Simulation summary

With DFT-PBEsol, we obtain for C_N⁰ in tetragonal TaTiCN (P4/mmm, no. 123) (32-atom simulation cell, with respect to the elemental phases) (remark: doubtful: it includes the strain energy of another functional's geometry) an energy of formation of 1.18 eV.

Calculations on monoclinic In3GaAl2N6 (Cm, no. 8) with PET-OMAD-S (machine-learned potential) yield an atomic volume of 13.1 Å³ per atom.

Calculations on trigonal In2AlSb2As (P3m1, no. 156) with r2SCAN+rVV10 yield a computed electronic band gap of 0.00 eV.

Measurements on ZnS (phase not stated) find an ionisation energy of 7.5 eV. With DFT-PBEsol, we obtain for the (10-10) wurtzite zinc sulfide surface (P6_3mc, no. 186) (6.6 Å slab) an IP of 5.97 eV.

With BLYP, we obtain for Al_Si in cubic Mg2SiO4 (magnesium orthosilicate) (Fd-3m, no. 227) (substituted fraction x = 1/4) a net μ_spin per cell of 1 μB and a maximum spin magnetic moment on a single atom of 0.136 μB.

Calculations on a two-dimensional structure of 1T-titanium ditelluride (thickness 1 layer) with PBE+D3(BJ) yield an electronic density of states near the Fermi level (within about 0.2 eV) of 0.495 states/eV per atom.

Calculations on the (11-20) surface of GaAlNAs (R3m) (5.3 Å film) with DFT-PBEsol yield a mean nearest-neighbour (NN) spacing of 2.022 Å, a separation of the film's two opposite outermost atomic planes of 4.537 Å and a closest atom–atom distance of 1.834 Å.

With DFT-PBEsol, we obtain for the (100) orthorhombic W2CoB2 surface (Immm, no. 71) (9.5 Å slab) a surface energy per unit area of 4.25 J/m^2.

Calculations on V_Cs⁰ in cubic Cs2MnF6 (cesium hexafluoromanganate(IV)) (Fm-3m, no. 225) (36-atom supercell) with DFT-PBEsol yield an avg. 1NN radial relaxation around the defect (+ outward, − inward) of 0.086 Å and a maximum atomic displacement in the host lattice of 0.097 Å.

With DFT-r2SCAN, we obtain for monoclinic Ge3Si5C4 (Pm, no. 6) a heat of formation of 0.57 eV atom⁻¹.

Calculations on In_P⁰ (next to 3 Al and 1 In) in trigonal InAl2P3 (P3m1, no. 156) (24-atom simulation cell, with respect to the elemental phases) with PBEsol+D3(BJ) (remark: doubtful: it includes the strain energy of another functional's geometry) yield an energy of formation of 2.97 eV.

With DFT-PBEsol, we obtain for the (0001) surface of ilmenite-type MnNiO3 (R-3) (13.7 Å film) (remark: not the ground state; doubtful) a magnetic moment of 0.98 Bohr magnetons per atom.

Calculations on rhombohedral Ga6AlP2As5 (R3m, no. 160) with PET-OMAD-S (machine-learned potential) yield a heat of formation of -0.35 eV atom⁻¹.

Calculations on a sheet of TaWS4 (Cm) (2 layers) with r2SCAN+D3(BJ)-ATM yield a WF of 6.01 eV.

Experiment gives WS2 (2H monolayer, P63/mmc) an optical gap of 2.02 eV (monolayer, film, 80 K, photoluminescence). Calculations on a two-dimensional structure of hexagonal WS2 (tungsten disulfide) (P6_3/mmc, no. 194) (2 monolayers) with DFT-HSE06 yield a computed electronic band gap of 1.97 eV.

Experimentally, GaAlO3 (alloy, R-3c) has a band gap of 6.45 eV (film, XPS energy-loss onset). Calculations on the (10-11) surface of GaAlO3 (R-3) (8.1 Å film) with PBE0@PBE yield a computed electronic band gap of 5.35 eV.

Calculations on the (010) monoclinic TaNbAl6 surface (C2/m, no. 12) (3.8 Å slab) with DFT-r2SCAN yield a surface energy per unit area of 2.16 J/m^2.

Calculations on cubic CsRbNaScF6 (F-43m, no. 216) with DFT-r2SCAN (remark: doubtful: it includes the strain energy of another functional's geometry) yield a heat of formation of -3.58 eV atom⁻¹.

With DFT-PBE, we obtain for Ga_Te⁰ in a sheet of GaTe (gallium telluride) (36-atom cell, Te-rich growth conditions) an energy of formation of 2.83 eV.

With DFT (LDA), we obtain for V_O⁰ (4-fold site) in orthorhombic HfO2 (hafnium oxide) (Pca2_1, no. 29) (24-atom cell, Hf-rich growth conditions) (remark: doubtful: it includes the strain energy of another functional's geometry) an energy of formation of 1.06 eV.

Calculations on the (11-20) rhombohedral Y2CSe surface (R-3m, no. 166) (7.4 Å slab) with DFT-PBE yield an IP of 3.31 eV.

With r2SCAN+D3(BJ), we obtain for a two-dimensional structure of monoclinic Hf2ZrTiS8 (P2/m, no. 10) (thickness 1 layer) a hole effective mass (harmonic mean over directions) of 0.246 m0.

Calculations on tetragonal Hf3ZrO8 (P-42m, no. 111) with r2SCAN+rVV10 yield a computed largest Eg near the Fermi energy of 4.990 eV and a computed gap between the highest occupied and lowest unoccupied levels of 4.990 eV.

Calculations on the (11-20) trigonal GeSi5 surface (P3m1, no. 156) (H-passivated thin film, t = 7.8 Å) with r2SCAN+rVV10 yield a computed electronic band gap of 1.40 eV.